Calculated properties

formula; symmetry; system; method; result; measured
NaInTe₂; I4/mcm, #140; -; PET-OMat-S (machine-learned potential); volume 32 Å³ per atom; volume 31.53 Å³/atom (diffraction)
CoNi2Ga; P4/mmm; -1% uniaxial strain along [001]; hybrid DFT (HSE06); "D(E) averaged from about 0.2 eV below to about 0.2 eV above EF 0.316 states/eV per atom; spin polarisation near the Fermi level -17.14 %; largest local spin magnetic moment μ_spin 2.074 μB"; -